First-principles data

Compound, Symmetry, System, Functional, Result, experimental value
Ag2PbSnTe4, "I-4, #82", -, DFT (PBEsol), lattice constant a 6.513 Å; lattice constant c 13.42 Å; density 6.136 g/cm³; mean distance to the nearest neighbour 2.803 Å; shortest distance from Te to its first shell of neighbours 2.749 Å; longest distance from Te to its first shell of neighbours 3.104 Å, -
YSc3In3N7, "I4mm, #107", -, DFT (PBE), lattice constant a 3.305 Å; lattice constant c 32.53 Å; density 6.226 g/cm³; mean distance to the nearest neighbour 2.275 Å; shortest distance from In to its first shell of neighbours 2.312 Å; longest distance from In to its first shell of neighbours 2.365 Å, -
Hf2Ti2C3N, "R3m, #160", at 6 GPa, DFT (PBE), lattice constant a 3.152 Å; lattice constant c 30.64 Å; density 9.502 g/cm³; mean distance to the nearest neighbour 2.198 Å; shortest distance from N to its first shell of neighbours 2.228 Å; longest distance from N to its first shell of neighbours 2.249 Å, -
L12 TiCo3, Pm-3m, -, DFT (PBEsol), lattice constant a 3.522 Å; density 8.542 g/cm³; mean distance to the nearest neighbour 2.490 Å, a = 3.571 Å (diffraction)